DFT results

Q: What does PBEsol give for ZnZrY2 [P4mm, No. 99]?
A: The calculated energy gap is 0.0 eV.

Q: What does SCAN give for Mg2AsH [R-3m, No. 166] (lattice parameters set to Mg2PH values)?
A: The calculated energy gap is 1.9 eV.

Q: What does HSE12 give for CuNiCoTa [Pmmm, No. 47]?
A: The calculated energy gap is 0.0 eV.

Q: What does r²SCAN50 give for SnTi2HfC4 [P3m1, No. 156]?
A: The calculated energy gap is 3.6 eV.

Q: What does TPSSh give for ScAgTe2 [R3m]?
A: The calculated energy gap is 0.8 eV.

Q: What does HSE06 give for W5Ta [Cmmm, No. 65] (at p = 3 GPa)?
A: The calculated energy gap is 0.0 eV.

Q: What does optB88-vdW give for RuNb3CN3 [Pm, No. 6]?
A: The calculated energy gap is 0.0 eV.

Task: estimate the HSE12s result for Cu3AlCo6W2 [I4mm, No. 107] (remark: doubtful: the cell isn't fully relaxed).
Answer: calculated energy gap 0.0 eV

Task: estimate the HSE12 result for ZrHf2S4Se2 [P3m1, No. 156].
Answer: calculated energy gap 1.5 eV

Task: estimate the vdW-DF3-opt2 result for epsilon-InSe [P-6m2, No. 187] (remark: doubtful: the gap is so narrow that the bands may be crossed or inverted).
Answer: calculated energy gap 0.1 eV
As measured, InSe (P-6m2) has a band gap of 1.31 eV (4 K, near-band-edge photoluminescence peak).

Q: What does HSEsol give for Pt3Mg2Cu [P-3m1]?
A: The calculated energy gap is 0.0 eV.

Q: What does HSE06 give for CuYBaS3 [Cmcm, No. 63] (shear strain of +1.12% between the [001] and [010] directions)?
A: The calculated energy gap is 2.2 eV.

Task: estimate the r2SCAN result for AgBa2As [R3m, No. 160] (lattice parameters set to Ba2AgP values).
Answer: calculated energy gap 0.9 eV

Q: What does HSE06 give for SnScY [P4/nmm, No. 129]?
A: The calculated energy gap is 0.0 eV.

Q: What does PBEsol give for MgSr5Se4S2 [C2/m, No. 12]?
A: The calculated energy gap is 2.2 eV.

Q: What does HISS+SOC give for Nb5WSn2 [P-4m2]?
A: The calculated energy gap is 0.0 eV.

Q: What does r²SCANh give for SiTe2 [I-42d] (+1.6% uniaxial strain along [001], other dimensions held)?
A: The calculated energy gap is 1.9 eV.

Task: estimate the HSE06 result for rutile SnO2 (shear strain of +1.5% between the [100] and [001] directions).
Answer: calculated energy gap 2.8 eV
As measured, SnO2 (P42/mnm) has a band gap of 3.7 eV (n-type).

Task: estimate the r²SCANh result for PbCl2-type CaF2.
Answer: calculated energy gap 9.7 eV
Measurements on CaF2 (Fm-3m) find a band gap of 12.0 eV.

Task: estimate the AM05 result for AgAu4Zr [C2/m, No. 12].
Answer: calculated energy gap 0.0 eV

Q: What does PBEsol give for PtLuSi [Pnma, No. 62]?
A: The calculated energy gap is 0.0 eV.

Task: estimate the HSE06 result for Lu2C3N6 [R32, No. 155].
Answer: calculated energy gap 5.0 eV

Q: What does TASK give for TlPbRbBr6 [P312, No. 149]?
A: The calculated energy gap is 2.0 eV.

Q: What does DD-r²SCANH give for antiperovskite Mg3NSb (at p = 10 GPa)?
A: The calculated energy gap is 1.6 eV.
Experimentally, Mg3NSb (Pm-3m) has a smallest direct gap of 1.3 eV (film, 295 K, optical absorption onset).